- AuSb3O6 (space group P2/m, #10), at 15 GPa: hybrid DFT (HSE06) calculated band gap 1.42 eV
- ScTi2Mn3 (space group P4/mmm, #123): MS-B86bl (remark: doubtful) density of electronic states g(E) within roughly 0.2 eV on either side of the Fermi level 0.979 states/eV per atom, spin polarisation of the electronic states near the Fermi level -75.63 %, largest atomic spin magnetic moment 1.634 Bohr magnetons
- In4Ge4Te3S (space group Pm, #6): r2SCAN+D3(BJ) ⟨d_NN⟩ (In site, 4-fold coordination) 2.713 Å
- ordered Hf0.5Ti0.5S2 (space group C2/m, #12): r2SCAN+D3(BJ) E_form -1.72 eV/atom
- copper nitride (space group Pm-3m, #221), +3.6% shear strain between [001] and [110]: DFT (r2SCAN) (remark: doubtful: the gap is so narrow that the bands may be crossed or inverted) calculated direct gap E_g,dir 0.631 eV [observed: Cu3N (Pm-3m): smallest direct gap = 2.22 eV (film, deposited at N2 flow ratio 0.7, 5.0 Pa, Tauc plot)]
- Hg2Sn2SeTe3 (space group C2/m, #12): MACE-MPA-0 (machine-learned potential) cell volume per atom 29.7 Å3/atom
- CrCo12Sn3 (space group P4/mmm): SevenNet-l3i5 (machine-learned potential) (remark: without LO-TO splitting) highest optical phonon frequency at Γ 246 cm-1
- hexagonal β-CuCNS: DFT (LDA) E_form 0.10 eV/atom
- VPd7 (space group Fm-3m, #225): MACE-MPA-0 (machine-learned potential) compression modulus 162 GPa
- high-temperature hexagonal barium aluminate, +2.4% uniaxial strain along [0001], other dimensions held: hybrid DFT (HSE06) mean distance to the closest neighbouring atom 1.925 Å, minimum distance from Ba to its nearest neighbors 2.937 Å, d_max from Ba to its first coordination shell 3.008 Å
- AlB3N4 (space group Amm2, #38): DFT (r2SCAN) cell volume per atom 7.3 Å3/atom
- MnFe2Si (space group Fm-3m, #225), +1% biaxial strain in the (001) plane: DFT-PBEsol ρ_calc 7.659 g/cm³, mean distance to the closest neighbouring atom 2.394 Å, minimum distance from Mn to its nearest neighbors 2.394 Å, d_max from Mn to its first coordination shell 2.394 Å, ε_⊥ (normal to the (001) plane) -1.668 %
- Nb3WAl2C2 (space group P3m1): HSE12s calculated band gap 0.00 eV
- SrPdSn3 (space group I4mm): DFT-PBEsol cell volume per atom 25.7 Å3/atom [observed: volume = 25.77 Å³/atom (diffraction)]
- Sr2PtCoSi2 (space group P-4m2, #115): MACE-MPA-0 (machine-learned potential) (remark: doubtful: it relaxed to a cell whose proportions differ from the given one's by over 8%) cell volume per atom 23.6 Å3/atom
- Mg2ScAu2Ga2 (space group R-3m, #166): PET-OMat-S (machine-learned potential) lowest zone-center optical phonon frequency (negative if imaginary) 62.18 cm-1